Simulation summary

Sn3Ge3Si [Cm], neutral Sn vacancy (site 5 of 6), 42-atom cell; DFT-r2SCAN; average nearest-neighbor outward relaxation at the defect site -0.423 angstrom; largest atomic shift in the host crystal 0.610 angstrom
Pb3Sn2Se2Te3 [C2/m]; rSCAN; directional harmonic mean hole mass ⟨1/m_h*⟩⁻¹ 0.092 m0
cesium plutonyl chloride [#12], (0 0 1) facet, t_film = 5.9 Å; DFT-PBEsol (remark: doubtful: the run may have ended in a false, metastable or unconverged electronic or spin state); surface energy γ 0.1 J m-2
Sn₂HfS₃Se₃ [#146], sheet, 1L; rVV10; cleaving energy 0.3 J m-2
BiPd₈Pt₂ [#12], (1 0 0) facet, t_film = 20.7 Å; DFT-r2SCAN; density of states N(E) averaged over approximately E_F ± 0.2 eV 1.161 states/eV per atom
IrAsTe [#198]; SCAN0; median photon energy hν for optical transitions 5.227 eV
PdMoHf₂ [#123]; PET-OMat-S (machine-learned potential) (remark: without LO-TO splitting); highest phonon wavenumber at q = 0 (without LO–TO splitting) 196 cm^-1
NiRb₃O₂ [#136]; DFT-PBEsol; density of states N(E) averaged over approximately E_F ± 0.4 eV 0.469 states/eV per atom; spin polarisation near the Fermi level -98.22 %; largest single-site spin moment (m_max) 0.746 μ_B
SrCrMn2F8 [Cmmm], (100) surface, 3.5 Å film; r2SCAN+rVV10 (remark: not the ground state); magnetization M 1.1 μB/atom
Ir₂Ti₃Si₃ [#63]; optB88-vdW; density of states N(E) averaged over approximately E_F ± 0.4 eV 0.671 states/eV per atom
ilmenite-type calcium stannate, Au_Sn center, doped with 25% gold; DFT-HSE06; calculated maximum gap around the Fermi energy 1.929 eV; calculated HOMO-LUMO gap 1.929 eV; total magnetization of the cell 1 μ_B; largest single-site spin moment (m_max) 0.364 μ_B [observed: undoped CaSnO3 (R-3): band gap = 4.4 eV (powder, optical absorption)]
double perovskite OsYBa₂O₆, (1 1 0) facet, t_film = 5.9 Å; DFT-HSE06 (remark: not the ground state); magnetization M 0.3 μB/atom
Al₃Cu₃Ir₂ [#156]; DFT-HSE06 (remark: doubtful: it includes the strain energy of another functional's geometry); heat of formation -0.4 eV atom⁻¹
Pd₃Ba₄ [#220]; optPBE-vdW; density of states N(E) averaged over approximately E_F ± 0.4 eV 0.570 states/eV per atom
CoRh₂Fe [#119], V_Co⁰ center, supercell of 32 atoms; DFT-PBEsol; average nearest-neighbor outward relaxation at the defect site -0.018 angstrom; largest atomic shift in the host crystal 0.024 angstrom
Pt₂MnSe₆, Se_Pt⁰ center in a sheet, supercell of 27 atoms; DFT-r2SCAN; z_max − z_min of the atomic positions 2.891 angstrom; average nearest-neighbor outward relaxation at the defect site 0.124 angstrom; largest atomic shift in the host crystal 0.139 angstrom
Sn₃Co₂V [#65]; rMS-RPBEl; magnetization M 0.8 μB/atom
Al₄Ga₄NP₇ [#8], Ga_P⁰ center (site 3 of 7), supercell of 32 atoms; AK13; calculated HOMO-LUMO gap 0.000 eV
CuMgCa [#129], (1 0 0) facet, t_film = 8.5 Å; DFT-r2SCAN; density of states N(E) averaged over approximately E_F ± 0.2 eV 0.529 states/eV per atom
Ti₄C₂SSe [#187], Cl_S center, substituted fraction x = 1/4; DFT-r2SCAN; density of states N(E) averaged over approximately E_F ± 0.4 eV 0.351 states/eV per atom
GaAl3AsSb3 [P3m1], (11-20) surface, 10.7 Å film; sX-LDA; calculated bandgap 1.3 eV
PtIr₂, (010) film, film thickness ~12 Å; DFT-HSE06; work function Φ 5.8 eV
CoIrCaSi₂ [#119], V_Si⁰ center, 25-atom simulation cell, with respect to the elemental phases; DFT-HSE06 (remark: doubtful: it includes the strain energy of another functional's geometry); ΔE_f 4.1 eV
Ru₃TiSc₂Si₃ [#8], Sb_Si center (next to 3 Ru, 4 Sc and 2 Ti), substituted fraction x = 1/9; DFT-PBEsol (remark: doubtful: it relaxed to a cell whose proportions differ from the given one's by over 8%); substitution energy E_sub 1.0 eV